Simulation summary

rVV10 gives ordered SnTe₀.₂₅S₁.₇₅ [P3m1, trigonal] (remark: without LO-TO splitting) a highest phonon wavenumber at q = 0 (without LO–TO splitting) of 296 cm-1.
r2SCAN meta-GGA predicts that Ca₃HfTiO₇ [I4mm, tetragonal] (P = 12 GPa) has a cell volume per atom of 12.2 Å³/atom.
PBEsol+D3 predicts that Au₂AlBSe₄ [I4̄, tetragonal] has a heat of formation of -0.19 eV per atom.
MS1 predicts that Ba2GeSe4 [P21/m] (remark: doubtful: it includes the strain energy of another functional's geometry) has a heat of formation of -1.48 eV per atom.
HSE06 hybrid DFT predicts that K₅PdAgO₂ [P4/mmm, tetragonal] has a calculated direct band gap of 1.047 eV.
r2SCAN meta-GGA predicts that CoPd₂ [Immm, orthorhombic] ((001) in-plane biaxial strain of +0.75%) has a magnetization M of 0.91 Bohr magnetons per atom.
DFT (PBEsol) predicts that Mg₃TaS₄ [Cmmm, orthorhombic] has a DOS within ~0.2 eV of E_F of 0.367 states/eV per atom.
r2SCAN meta-GGA gives La₃CuPbSe₇ [P6₃, hexagonal] a crystal density of 6.365 g/cm^3, a mean nearest-neighbour distance of 2.626 Å, a lattice parameter a of 10.76 Å, a cell parameter along the c axis of 6.455 Å and a mean Pb-site bond distance (CN = 4) of 2.632 Å.
r²SCAN+SOC gives Ag₅Cu₃ [I4mm, tetragonal] (-3% uniaxial strain parallel to [100]) a calculated electronic band gap of 0.00 eV.
r²SCAN+D3(BJ) gives Zr2TaS5Te [Cm] (+1% biaxial strain in the (001) plane, other dimensions held) a mean nearest-neighbour distance of 2.546 Å, a shortest Te–neighbor distance in the first coordination shell of 2.888 Å and a largest Te–ligand distance in the first coordination shell of 2.907 Å.
DFT (PBEsol) gives Mn₅Fe₂Ni₃ [P4/mmm, tetragonal] a cell volume per atom of 11.3 Å³/atom.
r2SCAN meta-GGA predicts that hexagonal diamond elemental silicon [P6₃/mmc, hexagonal] ((112̄0) in-plane biaxial strain of -1.2%) has a cell volume per atom of 19.8 Å³/atom. In the lab, unstrained Si (Fd-3m) shows a volume of 20.02 Å³/atom (300 K, diffraction).
PET-OMat-S (machine-learned potential) predicts that Pb₂Cd₂SnSe₅ [R3m, rhombohedral] (R3m-ordered, unlike-pair fraction 12%) has a highest Γ-point phonon frequency of the simulation cell of 155.1 cm-1 and an E − E(R3̄m order, 0% unlike pairs) of -0.666 meV/atom.
DFT (PBEsol) gives YbRuS₃ [Pnma, orthorhombic] (remark: without LO-TO splitting) a highest phonon wavenumber at q = 0 (without LO–TO splitting) of 389 cm-1.
MACE-MPA-0 (machine-learned potential) gives ScAuLiAl [F4̄3m, cubic] an incompressibility of 87 GPa.
DFT (PBEsol) gives Cs₂SnCl₃Br [I4mm, tetragonal] (remark: without LO-TO splitting) a highest phonon wavenumber at q = 0 (without LO–TO splitting) of 171 cm-1.
DFT-LDA predicts that NaBBr₄ [Cmcm, orthorhombic] has an electron band mass of 0.33 m_e.
DFT (PBEsol) predicts that Sc₃Sb₂Te [P6₃/mmc, hexagonal] (+2% uniaxial strain parallel to [11̄00]) has a DOS within ~0.4 eV of E_F of 0.406 states/eV per atom, an energy difference ΔE with respect to the unstrained lattice of 2.277 meV/atom and a uniaxial stress (+ tensile, − compressive) of 1.551 GPa.
r2SCAN meta-GGA gives Freon 13 (CClF₃) [Cmc2₁, orthorhombic] (P = 3 GPa) (remark: doubtful) a harmonic average of the effective mass of holes over crystal directions of 4.057 m_e.
r2SCAN meta-GGA gives Hf₃InO [Cmcm, orthorhombic] ((001) in-plane biaxial strain of -3%) a cell volume per atom of 17.0 Å³/atom.
MN15 predicts that C₁₂H₁₀P₂Te₂ [P1, triclinic] has a calculated electronic band gap of 3.18 eV.
DFT-LDA predicts that WC-type vanadium(IV) carbide has a DOS within ~0.2 eV of E_F of 1.189 states/eV per atom, a mean Fermi speed of 2.361 10⁵ m/s and a maximum spin magnetic moment on a single atom of 0.000 μB.
HSE06 hybrid DFT gives ordered In₀.₂₅Al₀.₇₅As₀.₇₅P₀.₂₅ [Amm2, orthorhombic] a calculated electronic band gap of 1.74 eV.
PBEsol+U predicts that Sc₆UO₁₂ [R3̄, rhombohedral] has an incompressibility of 167 GPa.
HSE06 hybrid DFT gives Rb₂MgMnF₆ [P4/mmm, tetragonal] ((001) in-plane biaxial strain of +0.5%) (remark: not the ground state) a lattice parameter a of 5.922 Å, a cell parameter along the c axis of 4.168 Å, a crystal density of 4.138 g/cm^3, a mean nearest-neighbour distance of 2.227 Å, a shortest Mn–neighbor distance in the first coordination shell of 2.084 Å and a largest Mn–ligand distance in the first coordination shell of 2.166 Å.
r2SCAN meta-GGA predicts that NbV₂C [Cmcm, orthorhombic] (remark: doubtful: two programs disagree under PBEsol) has a reflectance R at λ = 589 nm of 53.56 % and an extinction coefficient at 589 nm of 3.076.
DFT-LDA gives Sr₂C₃ [Pnnm, orthorhombic] (remark: doubtful) a harmonic average of the effective mass of holes over crystal directions of 1.550 m_e.
HSE06 hybrid DFT gives CrOsCo₄Al₂ [R3̄m, rhombohedral] (remark: doubtful: it includes the strain energy of another functional's geometry) a heat of formation of -0.19 eV per atom.
mBJ predicts that PdPtSi2S6 [Cm] has a calculated electronic band gap of 1.52 eV.
PET-OMat-S (machine-learned potential) gives Sc₃YN₂ [P6₃/mmc, hexagonal] an incompressibility of 89 GPa.
DFT (PBEsol) gives Ag₂BiGaSe₄ [P1, triclinic] (chemically ordered, P1) (remark: doubtful: the cells may differ in a second way, such as a distortion that only some of them made, so their differences needn't come from the stated change) a calculated electronic band gap of 0.00 eV.
DFT (PBEsol) predicts that CaPtAs₂ [Cmcm, orthorhombic] has a crystal density of 7.776 g/cm^3, a mean nearest-neighbour distance of 2.621 Å, a lattice parameter a of 4.280 Å, a length of lattice vector b of 16.46 Å, a cell parameter along the c axis of 4.668 Å and a mean Ca-site bond distance (CN = 15) of 3.330 Å.